Computed values

1. FeB2 (space group Pnma): r2SCAN mass density 6.06 g/cm³, energy relative to the most stable decomposition products 40 meV/atom, atomisation energy per atom 5.80 eV per atom
2. Cd₂Se₃Zn (space group Pnma, No. 62), Na on the Cd site (NaCd): r2SCAN+rVV10, against HSE06's band edges acceptor transition level relative to the valence band maximum 0.32 eV, deepest defect transition level, from the nearer of the VBM and CBM 0.32 eV
3. ordered InSb₀.₅P₀.₅ (space group I4̄2d, No. 122): HSE06+D3 E_form -0.19 eV per atom
4. K₂Se₂₂Zn₂₁ (space group P4̄m2, No. 115): r2SCAN+rVV10 magnetization M 0.00 μB per atom
5. rock-salt tantalum(IV) carbide: r2SCAN volume per atom 11.1 Å^3/atom; vs experiment: volume = 11.04 Å³/atom (diffraction)
6. Ir₃P₃Pt₅ (space group I4₁md, No. 109): r2SCAN volume per atom 14.9 Å^3/atom
7. ordered Hf₀.₂₅Ti₀.₇₅N (space group Cmmm, No. 65): HSE06 theoretical band gap 0.00 eV
8. AlGeSi₂W₂(010) surface (space group Aem2, No. 39): r2SCAN γ_surf 2.25 J/m²
9. HfInIr₂(211) surface (space group Fm3̄m, No. 225): PBEsol γ_surf 1.78 J/m²
10. BaPb₂S₃(130) surface (space group Immm, No. 71): r2SCAN+rVV10 γ_surf 0.38 J/m²
11. AsCs₂PSi (space group C2/m, No. 12): HSE06 theoretical band gap 1.88 eV
12. ZnSO4 (space group Pnma): r2SCAN volume per atom 11.4 Å^3/atom; vs experiment: volume = 11.48 Å³/atom (diffraction)
13. Ba₃Pd₄Y (space group P2₁/m, No. 11): r2SCAN bulk modulus K 36 GPa
14. AlBePTe (space group R3m, No. 160): r2SCAN volume per atom 21.6 Å^3/atom
15. ordered In₀.₅Al₁.₅O₃ (space group R3, No. 146): r2SCANh E_form -2.91 eV per atom
16. CsCl-type BeRh: r2SCAN mass density 8.80 g/cm³, atomisation energy per atom 5.25 eV per atom, DOS at the Fermi level 0.615 per eV per atom; vs experiment: density = 9.036 g/cm³ (X-ray density)
17. CaNi9O10 (space group P4/mmm): r2SCAN+U+rVV10 E_form -1.38 eV per atom
18. As₂Ni₄Ti(101) surface (space group P4₂/mnm, No. 136): r2SCAN E_vac − EF 4.41 eV
19. GeO₅Tm₂ (space group Pnma, No. 62): r2SCAN bulk modulus K 165 GPa
20. SrO (space group P-3m1): revTPSS mass density 4.98 g/cm³; vs experiment: SrO (rock salt, Fm-3m): density = 5.009 g/cm³ (polycrystal)
21. Ni3RhPt2 (space group P2/m): r2SCAN theoretical band gap 0.00 eV
22. ordered LaHf₀.₅Zr₀.₅TaO₆ (space group Pc, No. 7): evGW0 theoretical band gap 6.60 eV
23. AlGe₂Se₃Zr₃ (space group Pmmn, No. 59): r2SCAN average surface energy of the equilibrium crystal shape 0.64 J/m², Wulff area fraction of the main facet family 64 %, flatness of the crystal's equilibrium form 3.79, elongation of the equilibrium morphology 1.01, equilibrium morphology sphericity 0.69, formation energy E_f of 5 nm NPs -1.020 eV per atom
24. eta-MgZn₂: PBEsol volume per atom 15.9 Å^3/atom; vs experiment: volume = 16.23 Å³/atom (diffraction)